Calculated properties

Compound & Symmetry & Case & Functional & Remark & Result & expt. \\
\hline
β-oxygen (O) & - & - & rSCAN & - & net moment 1.00 μB per atom & - \\
monoclinic Ac1 La1 Se1 Te3 Tl2 & Pm & - & PET-OMat-S (machine-learned potential) & - & volume 38.6 Å³ per atom & - \\
VWCN & P3m1 & +1.6% uniaxial strain along [1-100] & r²SCAN & - & mean transverse strain -0.423 % & - \\
tetragonal Pd1 Ru3 Ti8 & P4/mmm & - & PET-OMat-S (machine-learned potential) & - & elastic constant C44 69.79 GPa; Poisson's ratio (Hill average) 0.300; longitudinal speed of sound in a polycrystal 5.876 km/s; transverse speed of sound in a polycrystal 3.138 km/s; elastic Debye temperature 418.5 K & - \\
W3FeCo4 & I4/mmm & on the lattice of Cr3FeCo4 & r²SCAN & doubtful: this method may have relaxed the cell to another structure than the given one & largest spin moment on one atom 2.237 μB & - \\
monoclinic Cr1 I6 Mn2 & C2/m & +0.5% biaxial strain in the (001) plane & vdW-DF & - & largest spin moment on one atom 4.494 μB & - \\
orthorhombic Cu1 Ta3 & Cmmm & at 8 GPa & optB88-vdW & - & density of states within about 0.2 eV of the Fermi level 0.779 states/eV per atom; mean Fermi velocity 4.429 10⁵ m/s & - \\
trigonal C5 Sn4 Ti1 & P3m1 & - & r2SCAN+SOC & - & calculated band gap 1.04 eV & - \\
orthorhombic C6H3I3 & P2_12_12_1 & at 6 GPa & optB86b-vdW & - & mean electron mass 1.01 electron masses & - \\
filled skutterudite LaOs4As12 & - & -1.6% uniaxial strain along [111] & r²SCAN & - & calculated band gap 0.00 eV & unstrained LaOs4As12 (Im-3): band gap = 0 eV (a metal, no gap) \\
orthorhombic Hf4 N6 Nb1 W1 & Amm2 & - & GGA-PBEsol & - & density of states within about 0.4 eV of the Fermi level 0.325 states/eV per atom; shear modulus (Hill average) 174.2 GPa; Young's modulus (Hill average) 438.7 GPa; Poisson's ratio (Hill average) 0.259; longitudinal speed of sound in a polycrystal 6.282 km/s; transverse speed of sound in a polycrystal 3.581 km/s & - \\
Cu5AuSn2 & Amm2 & -1.5% biaxial strain in the (001) plane & r²SCAN & - & volume 14.9 Å³ per atom & - \\
monoclinic In1 K2 Sb2 Tl1 & Cm & - & HSE & - & mean distance from the Tl site to its 4 nearest neighbours 3.046 Å & - \\
monoclinic C6H7NSe3 & P2_1/m & - & rVV10 & without LO-TO splitting & top optical phonon 3097 cm⁻¹ & - \\
trigonal Al2 La1 Lu1 O6 & P-3m1 & - & r²SCAN & - & mean electron mass 0.40 electron masses & - \\
orthorhombic Al3 Fe2 Mn1 & Cmmm & at 6 GPa & PBEsol+DMFT & - & largest lasting moment of a d shell in the paramagnet 2.312 μB; largest instantaneous moment of a d shell 2.733 μB & - \\